First-principles data

Formula & Symmetry & System & Functional & Remark & Result & lab value \\
\hline
Ta2VC3 & #139 & (001) in-plane biaxial strain of +1.5% & PBE & - & DOS near EF (about ±0.2 eV) 0.438 states/eV per atom; strain-induced change in total energy 11.34 meV per atom; mean in-plane stress (negative in compression) 10.81 GPa & - \\
Fe2Ni & #139 & P = 3 GPa & WC & - & DOS near EF (about ±0.2 eV) 0.758 states/eV per atom; average Fermi velocity 3.752 10⁵ m/s; spin polarization near the Fermi level -27.22 %; max. atomic spin moment ms 2.468 μ_B & - \\
VHfSi2 & #47 & - & PBE & - & DOS near EF (about ±0.2 eV) 0.712 states/eV per atom; average Fermi velocity 4.054 10⁵ m/s; isotropic shear modulus μ (Hill approximation) 57.91 GPa; Hill Young's modulus EH 152.7 GPa; ν_VRH 0.319; vL (polycrystal) 5.297 km s⁻¹ & - \\
RuPdZn2 & Pmm2 & - & PBEsol & - & DOS near EF (about ±0.2 eV) 0.701 states/eV per atom; average Fermi velocity 3.706 10⁵ m/s & - \\
Pt6AgIn & #123 & - & SCAN & - & DOS near EF (about ±0.2 eV) 0.881 states/eV per atom & - \\
WZrS2Te2 & #187 & (0001) in-plane biaxial strain of +0.5% & rVV10 & - & DOS near EF (about ±0.2 eV) 0.575 states/eV per atom & - \\
PbOS & #129 & - & r2SCAN & - & DOS near EF (about ±0.2 eV) 0.682 states/eV per atom & - \\
FeSi-type MnSi & - & ε_biax = -1.5% in the (001) plane, all other strains zero & PBE & - & DOS near EF (about ±0.2 eV) 0.626 states/eV per atom; spin polarization near the Fermi level -45.68 %; max. atomic spin moment ms 0.978 μ_B; mean in-plane stress (negative in compression) -8.187 GPa & unstrained MnSi (cubic B20, P213): ordered moment = 0.4 μB (for Mn, 0 K) \\
GeSSe & #10 & - & PBEsol & doubtful & DOS near EF (about ±0.2 eV) 0.141 states/eV per atom & - \\
Ag3Sb & #59 & - & r2SCAN & - & DOS near EF (about ±0.2 eV) 0.190 states/eV per atom & - \\
Li3Ag3Sn2 & R3m & - & LDA & - & DOS near EF (about ±0.2 eV) 0.253 states/eV per atom & - \\
Co2PtPdSi2 & #115 & +1.5% [001] uniaxial strain & PBE & - & DOS near EF (about ±0.2 eV) 0.527 states/eV per atom; strain-induced change in total energy 2.395 meV per atom; uniaxial stress σ (positive in tension) 3.709 GPa & - \\
CdScGaC2 & P-4m2 & - & PBE & doubtful & DOS near EF (about ±0.2 eV) 0.097 states/eV per atom & - \\
HfTe2 & #164 & - & LDA (VWN) & - & DOS near EF (about ±0.2 eV) 0.308 states/eV per atom; average Fermi velocity 5.173 10⁵ m/s & - \\
Cu2S & #141 & (001) in-plane biaxial strain of +2.25% & PBEsol & - & DOS near EF (about ±0.2 eV) 0.079 states/eV per atom; strain-induced change in total energy 3.338 meV per atom; mean in-plane stress (negative in compression) 1.643 GPa & - \\
V2WC3 & #139 & - & AM05 & - & DOS near EF (about ±0.2 eV) 0.520 states/eV per atom & - \\
Na5NiSO2 & #123 & ε_biax = +2% in the (100) plane, all other strains zero & PBEsol & - & DOS near EF (about ±0.2 eV) 0.612 states/eV per atom; spin polarization near the Fermi level -100 %; max. atomic spin moment ms 0.786 μ_B; strain-induced change in total energy 4.536 meV per atom; mean in-plane stress (negative in compression) 1.967 GPa & - \\
Nb3Sb & Pm-3n & - & PBEsol & doubtful & DOS near EF (about ±0.2 eV) 0.488 states/eV per atom & - \\
CuAu3 & #221 & - & LDA & doubtful & DOS near EF (about ±0.2 eV) 0.322 states/eV per atom; average Fermi velocity 8.134 10⁵ m/s & - \\
Sr2RuSnO6 & #87 & - & PBE & - & DOS near EF (about ±0.2 eV) 0.491 states/eV per atom; spin polarization near the Fermi level -99.93 %; max. atomic spin moment ms 1.068 μ_B & - \\
CoNiSi2 & P21 & +3% uniaxial strain along [001], other dimensions held & PBE & - & DOS near EF (about ±0.2 eV) 0.424 states/eV per atom; strain-induced change in total energy 8.391 meV per atom; uniaxial stress σ (positive in tension) 7.882 GPa & - \\
MoNiP & P-62m & - & LDA & - & DOS near EF (about ±0.2 eV) 0.747 states/eV per atom & - \\
Ir2GeSi & #31 & -3% [100] uniaxial strain & PBE & - & DOS near EF (about ±0.2 eV) 0.455 states/eV per atom; strain-induced change in total energy 1.616 meV per atom; uniaxial stress σ (positive in tension) -1.597 GPa & - \\
TiS & F-43m & - & PW91 & - & DOS near EF (about ±0.2 eV) 1.337 states/eV per atom; average Fermi velocity 2.543 10⁵ m/s; spin polarization near the Fermi level 54.94 %; max. atomic spin moment ms 0.639 μ_B & - \\
FePtPdNi & Pmmm & - & r2SCAN & - & DOS near EF (about ±0.2 eV) 0.629 states/eV per atom; average Fermi velocity 3.706 10⁵ m/s; spin polarization near the Fermi level -58.93 %; max. atomic spin moment ms 3.453 μ_B & - \\
FeCu3 & #123 & - & WC & - & DOS near EF (about ±0.2 eV) 0.628 states/eV per atom; average Fermi velocity 4.330 10⁵ m/s; spin polarization near the Fermi level -46.96 %; max. atomic spin moment ms 2.540 μ_B & - \\
IrO2 & P42/mnm & - & r2SCAN & - & DOS near EF (about ±0.2 eV) 0.473 states/eV per atom; isotropic shear modulus μ (Hill approximation) 107.8 GPa; Hill Young's modulus EH 288.8 GPa; elastic modulus C11 338.6 GPa; elastic modulus C12 281.4 GPa; elastic modulus C13 211.6 GPa & - \\
AuAlO2 & P3m1 & - & MS2 & doubtful & DOS near EF (about ±0.2 eV) 0.490 states/eV per atom & - \\
In2V2O3S3 & C2 & - & PBE & - & DOS near EF (about ±0.2 eV) 0.408 states/eV per atom; spin polarization near the Fermi level 85.75 %; max. atomic spin moment ms 1.373 μ_B & - \\
Ga3As2Sb & #156 & using the In3As2Sb cell parameters & PW91 & doubtful & DOS near EF (about ±0.2 eV) 0.061 states/eV per atom & - \\
NbSSe & - & two-dimensional (2D) nanosheet, ΔL/L0 = +4.5% along the in-plane direction orthogonal to a shortest lattice vector, other dimensions clamped & r2SCAN & - & DOS near EF (about ±0.2 eV) 0.933 states/eV per atom & - \\
La2ScTiO6 & #123 & P = 8 GPa & PBE & - & DOS near EF (about ±0.2 eV) 0.405 states/eV per atom; spin polarization near the Fermi level 10.89 % & - \\